First-principles data

According to HSE06@PBE, tetragonal GeSi₂ [I-4m2, tetragonal] (-2% uniaxial strain along [001]) has a computed smallest direct gap of 0.864 eV.
According to GW (G0W0 from PBE), SnSi2Ge3 [I-4m2] has a computed smallest direct gap of 0.733 eV.
At the GLLB-SC level, cubic Cs₂KInI₆ [Fm-3m, cubic] (+2.4% biaxial strain in the (001) plane) shows a computed smallest direct gap of 2.690 eV.
At the r2SCAN0 level, orthorhombic yttrium tantalate [Cmmm, orthorhombic] shows a computed smallest direct gap of 5.393 eV. Experiment gives YTaO4 (C2/c) an optical gap of 5.0 eV (single crystal, absorption edge from Tauc plots of polarized transmittance).
At the HSE06@PBE level, rhombohedral PbAl₂HfO₆ [R32, rhombohedral] shows a computed smallest direct gap of 4.588 eV.
At the PBE0@PBE level, a 2D slab of Ge₂CO₂ (+3% biaxial strain in its plane) shows a computed smallest direct gap of 3.741 eV.
At the GGA-PBE level, orthorhombic ScIn₂AlN₄ [Cmmm, orthorhombic] shows a computed smallest direct gap of 1.111 eV.
According to PBE0, cubic cadmium sulphide [F-43m, cubic] (on the lattice of CdSe) has a computed smallest direct gap of 2.349 eV. In the lab, unstrained CdS (P63mc) shows a band gap of 2.4 eV (295 K).